Simulation summary

At the LDA level, the (111) surface plane of Au₃Zn (Pm3̄m) (4.6-Å-thick slab) shows an electron work function of 5.2 eV.
At the SevenNet-l3i5 (machine-learned potential) level, zinc-blende mercury selenide shows an average volume per atom of 31 Å³/atom. Measurements on it find a volume of 27.98 Å³/atom (diffraction).
According to GGA-PBEsol, scandium aluminate (R3c) has a mean clamped-ion dielectric constant of 4.242, a mean long-wavelength refractive index of 2.059 and an extraordinary minus ordinary refractive index of -0.063.
According to MACE-MPA-0 (machine-learned potential), InAl3O6 (R3) has a shear modulus (VRH average) of 109.0 GPa, a Young's modulus E in the Hill approximation of 277.2 GPa, a C11 of 382.7 GPa, a C12 of 153.5 GPa, a C13 of 105.3 GPa and a C33 of 338.7 GPa.
At the r²SCAN level, vanadium incorporated on the zirconium sublattice in PZT 50/50 (I4mm) (1 of 4 replaced) shows a total magnetization of the cell of 1 μB and a maximum local spin moment of 0.957 μB.
According to r²SCAN, Pb₄SeS₃ (Pm3̄m) has a calculated band gap of 0.7 eV.
At the GGA-PBEsol level, rock-salt lanthanum monotelluride shows a D(E) averaged from about 0.4 eV below to about 0.4 eV above EF of 0.667 states/eV per atom.
At the HSE06@PBE level, the (100) surface of rutile SnO2 (P42/mnm) (9.5 Å film) shows an ionization potential of 9.3 eV. Measurements on SnO2 (P42/mnm) find an ionisation energy of 7.9 eV.
At the r²SCAN level, Zn_Ir in RuIr₂NiSi₈ (Cmmm) (1 of 4 replaced) shows a substitution energy E_sub of 2.6 eV.
At the GGA-PBEsol level, the (0001) surface plane of hexagonal gadolinium oxide (5.8-Å-thick slab) shows a conduction band minimum below the vacuum level of 2.9 eV. As measured, Gd2O3 (Ia-3) has an electron affinity of 2.5 eV.
At the GGA-PBE level, the (010) surface plane of InAlO₃ (Cc) (6.1-Å-thick slab) shows an ionization potential of 6.4 eV.
According to HSE06+D3(BJ), the (101̄0) surface plane of wurtzite aluminum nitride (13.5-Å-thick slab) has a conduction band minimum below the vacuum level of 2.6 eV. In the lab, AlN (P63mc) shows an electron affinity of 1.9 eV.
According to MACE-MPA-0 (machine-learned potential), a neutral Ge vacancy (next to 3 Ge and 1 Si) in GeSi2 (C2/m) (72-atom cell, Ge-rich) has an E_form of 2.2 eV.
According to PET-OMat-S+D3(BJ) (machine-learned potential), neutral Se_W (next to 6 Se) in WSeTe (P6̄m2) (24-atom cell, μi = μi(pure element)) has an E_form of 3.6 eV.
At the GGA-PBE level, the (10-10) surface of PtAu (R-3m) (5.8 Å film) shows a surface energy per unit area of 1.2 J/m2.
According to LDA, the (10-10) surface of Hf2CO (R-3m) (5.6 Å film) (remark: doubtful: it includes the strain energy of another functional's geometry) has a surface energy per unit area of 2.9 J/m2.